| compound | space group | functional | volume [Å³/atom] | experimental value |
|---|---|---|---|---|
| MgAg2 | C2/m | GGA-PBE | 18.4 | - |
| monoclinic Sc4AlInN6 | C2/m | GGA-PBEsol | 10.9 | - |
| trigonal CsRbTiF6 | P3m1 | PET-MAD-S 1.6+D3(BJ) (machine-learned potential) | 16.9 | - |
| monoclinic Al4B2O | Cm | MACE-MPA-0 (machine-learned potential) | 14.7 | - |
| rhombohedral GeCr2SiTe6 | R3 | PBE+D3(BJ) | 26.4 | - |
| BiSbSe2Te | C2/m | PBE+D3(BJ) | 29.0 | - |
| Sc2CS | P3m1 | GGA-PBEsol | 19.4 | - |
| beta-gallium(II) selenide | - | MACE-MPA-0+D3(BJ) (machine-learned potential) | 24.8 | volume = 24.13 Å³/atom (diffraction) |
| orthorhombic tungsten diphosphide | - | GGA-PBEsol | 14.5 | volume = 14.64 Å³/atom (diffraction) |
| rhombohedral CdZnS2 | R3m | PW91 | 23.3 | - |
| orthorhombic Mg5ZnO6 | Cmmm | rigid-ion Morse (force field) | 9.4 | - |
| trigonal PtNiSi | P3m1 | PET-OMat-S (machine-learned potential) | 13.6 | - |
| rutile magnesium fluoride | P42/mnm | SevenNet-0 (machine-learned potential) | 11.3 | volume = 10.87 Å³/atom (diffraction) |
| hexagonal KCaCO3F | P-6m2 | GGA-PBEsol | 14.3 | volume = 14.34 Å³/atom (295 K, diffraction) |
| orthorhombic silver tetrathiophosphate | Pmn21 | MACE-MPA-0 (machine-learned potential) | 22.2 | volume = 21.32 Å³/atom (diffraction) |
| hexagonal tungsten mononitride | P63mc | GGA-PBE | 11.9 | WN (P-6m2): volume = 10.23 Å³/atom (diffraction) |
| monoclinic In3AlGa2P3As3 | Cm | GFN1-xTB (tight binding) | 24.1 | - |
| hexagonal gadolinia | P-3m1 | MACE-MPA-0+D3(BJ) (machine-learned potential) | 14.1 | Gd2O3 (Ia-3): volume = 15.70 Å³/atom (diffraction) |
| CdS | P63/mmc | r²SCAN | 20.7 | CdS (F-43m): volume = 24.81 Å³/atom (diffraction) |
| L10 AgAu | - | MACE-MPA-0 (machine-learned potential) | 18.0 | - |
| monoclinic Ge4Si | C2/m | SevenNet-l3i5 (machine-learned potential) | 23.0 | - |
| orthorhombic MgAl | Pmma | DFT-LDA | 18.3 | - |
| tetragonal Nb2Cr2CN | P4mm | r²SCAN | 11.3 | - |
| AlInN2 | P4/mmm | r2SCAN+D3(BJ) | 10.6 | - |